According to HSE06@PBE, tetragonal CsRbPb₂I₆ (space group P4/mmm) has a calculated band gap of 1.61 eV.
At the PBE+D3(BJ) level, hexagonal MoReS₂Se₂ (space group P6̄m2) shows an electronic density of states near the Fermi level (within about 0.2 eV) of 0.454 states/eV per atom, a spin polarization near the Fermi level of 14.29 % and a largest atomic spin magnetic moment of 0.389 μ_B.
At the PBE+D3(BJ) level, AlBNP (space group P-6m2) (+2% uniaxial strain along [11-20]) shows a V/N of 14.3 A^3/atom.
At the r2SCAN level, tetragonal Cs₂SiCl₂F₄ (space group I4/mmm) (remark: doubtful) shows a hole effective mass (harmonic mean over directions) of 2.185 m_0.
At the GW (G0W0@PBE) level, orthorhombic InAl₂N₃ (space group Immm) shows a calculated minimum vertical band gap of 3.659 eV.
According to PBE, AgW (space group Pm-3m) has a calculated band gap of 0.00 eV.
At the PBEsol level, cubic TaIr₃ (space group Pm3̄m) (constrained to the HfIr₃ lattice) shows an electronic density of states near the Fermi level (within about 0.2 eV) of 0.370 states/eV per atom and a ⟨v_F⟩ of 5.967 10⁵ m/s.
According to PBE, monoclinic GeSi₃O₈ (space group C2/m) (biaxial ε_∥ = +2%, (100) plane) has an average high-frequency dielectric constant of 3.745 and a directionally averaged long-wavelength refractive index of 1.935.
At the r2SCAN level, KSr2AsCl2 (space group P-6m2) shows a calculated band gap of 0.87 eV.
According to LDA, cubic Rb₂KAsF₆ (space group Fm3̄m) ([001]–[110] shear strain: +2.25%) has a calculated minimum vertical band gap of 4.407 eV.
According to r2SCAN, orthorhombic dicobalt carbide (space group Pnnm) ([001]–[010] shear strain: +4.5%) has an average distance from each atom to its closest neighbor of 1.867 Å, a shortest C–neighbor distance in the first coordination shell of 1.867 Å and a longest C–neighbour distance in the first coordination sphere of 1.909 Å.
Measurements on Nb (Im-3m) at ambient pressure find a volume of 17.98 Å³/atom (diffraction). At the PBEsol level, body-centered cubic columbium (under an applied pressure of 9 GPa) shows a V/N of 16.7 A^3/atom.
According to CHGNet 0.3.0 (machine-learned potential), tetragonal SrInVO₄ (space group I4mm) has a lowest Γ-point phonon frequency excluding acoustic modes (imaginary reported as negative) of -191.4 cm-1.
As measured, BaS2 (C2/c) has a band gap of 2.72 eV (nanostructure, diffuse reflectance). According to RPBE, BaS2 (space group C2/c) has a calculated band gap of 1.65 eV.
At the PBE+D3(BJ) level, monoclinic ZrSSe (space group P2₁/m) shows a theoretical density of 4.848 g/cm^3, an average distance from each atom to its closest neighbor of 2.587 Å, a lattice constant a of 5.909 Å, a b-axis length of 3.681 Å, a c of 6.370 Å and an interaxial angle β in the conventional cell of 90.64 deg.
At the MACE-MPA-0 (machine-learned potential) level, hexagonal Zr₃Ti₂Si₃ (space group P6₃/mcm) shows a V/N of 17.5 A^3/atom.
According to PBE, orthorhombic W₂TeO₉ (space group Cmmm) (under an applied pressure of 10 GPa) (remark: doubtful) has a conduction-band effective mass of 0.26 m_0.
According to PBE, Al4SbAs3 (space group P-43m) (+3% uniaxial strain along [001], other dimensions held) has an average distance from each atom to its closest neighbor of 2.549 Å, a shortest As–neighbor distance in the first coordination shell of 2.534 Å and a longest As–neighbour distance in the first coordination sphere of 2.536 Å.
At the PBEsol level, tetragonal Ca₂AlTaO₆ (space group P4/mmm) (remark: doubtful) shows a hole effective mass (harmonic mean over directions) of 1.182 m_0.
According to PW91, monoclinic Nb₃WO₈ (space group P2/m) has an electronic density of states near the Fermi level (within about 0.4 eV) of 0.441 states/eV per atom.
According to HSE06@PBE, monoclinic MgZnCl₄ (space group P2/m) (constrained to the CdZnCl₄ lattice) has a calculated band gap of 5.34 eV.
According to vdW-DF-cx, orthorhombic NiCu₂Al (space group Cmmm) has a calculated band gap of 0.00 eV.
At the PBE+U level, monoclinic LiMn₂N₂F₂ (space group Cm) (remark: not the ground state; doubtful) shows a conduction-band effective mass of 0.95 m_0.
In the lab, TiO2 (P42/mnm) shows a volume of 10.39 Å³/atom (diffraction). At the PBEsol level, rutile titanium(IV) oxide (space group P4₂/mnm) shows a V/N of 10.4 A^3/atom.
At the PBEsol level, Ge5SnN8 (space group I-4) (remark: doubtful) shows a hole effective mass (harmonic mean over directions) of 1.571 m_0.
At the PBE level, orthorhombic Ga₂AlAs₃ (space group Imm2) (biaxial ε_∥ = -1.6%, (001) plane) shows a calculated band gap of 0.94 eV.
According to LDA, tetragonal BST 50/50 (space group P4/mmm) (biaxial ε_∥ = -1.5%, (001) plane) has a conduction-band effective mass of 0.52 m_0.
At the HSE06@PBE level, wolframite-type zinc tungsten oxide (+1% (001) biaxial strain, out-of-plane dimension fixed) shows a calculated minimum vertical band gap of 4.688 eV.
According to PBEsol, rhombohedral Li₃GaO₃ (space group R32) has a V/N of 13.5 A^3/atom.
At the PBEsol level, Ba3ZrSn2O9 (space group P4/mmm) shows a V/N of 14.2 A^3/atom.
As measured, unstrained AgCl (NaCl type, Fm-3m) has an electronic permittivity of 4 (infrared reflectivity oscillator fit). As measured, unstrained AgCl (chlorargyrite, Fm-3m) has a refractive index of 2.07 (at 589 nm, cubic). At the PBE level, rock-salt AgCl (space group Fm-3m) (-2% biaxial strain in the (111) plane) shows a lowest Γ-point phonon frequency excluding acoustic modes (imaginary reported as negative) of 91.79 cm-1, an average high-frequency dielectric constant of 4.991, a directionally averaged long-wavelength refractive index of 2.234 and an optical anisotropy Δn (n_e − n_o) of 0.036.
According to mBJ, monoclinic lithium tellurite (space group Cc) has a calculated minimum vertical band gap of 3.933 eV.